First-principles data

BLYP+U predicts that MgHg2Zn3Te6 [P3m1] (-2.4% uniaxial strain along [0001]) has a volume of 34.4 Å³ per atom.
rev-vdW-DF2 predicts that TiTaAl [P6_3/mmc] has a density of states within about 0.2 eV of the Fermi level of 0.415 states/eV per atom.
hybrid DFT (HSE06) gives ZrGaAl [Pmma] a formation energy of -0.52 eV per atom.
DFT (r2SCAN) gives SnZnO2 [I4_1/amd] a formation energy of -1.06 eV per atom.
r2SCAN+SOC gives Cs2SeF2Cl4 [I4/mmm] a volume of 29.1 Å³ per atom.
DFT (PBEsol) gives MgZn2S3 [P3m1] (+0.5% biaxial strain in the (0001) plane) an energy relative to the unstrained cell of 0.235 meV/atom and a mean in-plane stress, positive in tension of 0.670 GPa.
PET-OMAD-S (machine-learned potential) gives CaMg2Sb2 [P-3m1] (at 6 GPa) a volume of 24.6 Å³ per atom. As measured, CaMg2Sb2 (P-3m1) at ambient pressure has a volume of 28.51 Å³/atom (diffraction).
PET-OMat-S (machine-learned potential) predicts that V2Mn [I4/mmm] has a formation energy of -0.24 eV per atom.
DD-PBE0 gives KCdCl2Br [P4/mmm] a theoretical band gap of 3.98 eV.
r2SCAN+D3(BJ) gives BiP3S6 [P2_1/m] an electron effective mass of 0.38 electron masses.
hybrid DFT (HSE06) gives SrMg2P2 [P-3m1] (+0.8% uniaxial strain along [0001]) a theoretical smallest direct gap of 2.962 eV.
DFT (r2SCAN) predicts that Mo2Cu [I4/mmm] has a resistivity times mean free path, ρλ (in the basal plane) of 7.192 10⁻¹⁶ Ω m² and a resistivity times mean free path, ρλ (along c) of 10.31 10⁻¹⁶ Ω m².
hybrid DFT (HSE06) predicts that MnAu5 [P-62m] has a density of states within about 0.2 eV of the Fermi level of 0.263 states/eV per atom, a spin polarisation near the Fermi level of -12.07 %, a shear modulus (Hill average) of 29.94 GPa, a Young's modulus (Hill average) of 83.58 GPa, an elastic constant C11 of 183.8 GPa and an elastic constant C12 of 122.9 GPa.
PET-MAD-S 1.6 (machine-learned potential) gives monoclinic Cu2GeS3 (+0.8% uniaxial strain along [001]) a lowest optical phonon at the zone centre (negative if imaginary) of 62.87 cm⁻¹.
DFT (PBEsol) gives In6BAs7 [R3m] a volume of 26.2 Å³ per atom.
HISS predicts that PbSnTe2 [R3m] (-2.4% uniaxial strain along [1-100]) has a volume of 34.8 Å³ per atom.
DFT (r2SCAN) gives MgCd2Se3 [P-3m1] a density of 6.061 g/cm³, a mean distance to the nearest neighbour of 2.797 Å, a lattice constant a of 3.974 Å, a lattice constant c of 9.738 Å and a mean distance from the Se site to its 6 nearest neighbours of 2.811 Å.
PET-OMAD-S (machine-learned potential) gives Sr3As2 [P-3m1] (remark: without LO-TO splitting) a highest zone-center phonon of 160 cm⁻¹.
GFN1-xTB (tight binding) predicts that In4GaP4As [Imm2] has an elastic Debye temperature of 260.3 K.
hybrid DFT (HSE06) predicts that BaLaCuS4 [I4mm] has a bulk modulus of 71 GPa.
MACE-MPA-0 (machine-learned potential) predicts that L12-ordered Fe3Pt (-2.4% biaxial strain in the (110) plane) has an energy relative to the unstrained cell of 13.14 meV/atom and a mean in-plane stress, positive in tension of -6.864 GPa.
SevenNet-0 (machine-learned potential) gives CsLiMnTe2 [I-4m2] (+1.6% biaxial strain in the (001) plane, other dimensions held) (remark: not the ground state) an energy relative to the unstrained cell of 2.652 meV/atom and a mean in-plane stress, positive in tension of 0.770 GPa.
revTPSS gives BaNi2Ga2 [I4/mmm] a density of states within about 0.2 eV of the Fermi level of 0.650 states/eV per atom.
DFT (r2SCAN) gives HfMn3P2 [I4mm] a theoretical band gap of 0.00 eV.
DFT (PBEsol) predicts that Ag2SnSSe2 [Cmc2_1] has a volume of 25.7 Å³ per atom.
DFT (PBEsol) gives SrMgCu2Zn2 [P-3m1] (on the lattice of SrMgAu2Zn2) a theoretical band gap of 0.00 eV.
LDA (VWN) predicts that CoIn2SnBi [P3m1] has a density of states within about 0.2 eV of the Fermi level of 0.614 states/eV per atom.
PET-OMat-S (machine-learned potential) predicts that Rb4KH5 [R-3m] has an elastic constant C44 of 9.25 GPa, a Poisson's ratio (Hill average) of 0.187, a longitudinal speed of sound in a polycrystal of 3.093 km/s, a transverse speed of sound in a polycrystal of 1.920 km/s and an elastic Debye temperature of 210.7 K.
hybrid DFT (HSE06) gives Pb2SnS2Se [P3m1] (remark: doubtful) an electron effective mass of 0.14 electron masses.
DFT (r2SCAN) predicts that Cs2HgFBr3 [Immm] has a volume of 34.8 Å³ per atom.
DFT (PBEsol) gives Ti5Rh3 [P4/mmm] a formation energy of -0.66 eV per atom.
DFT (PBEsol) predicts that In2BAl2Sb5 [Imm2] has a formation energy of 0.09 eV per atom.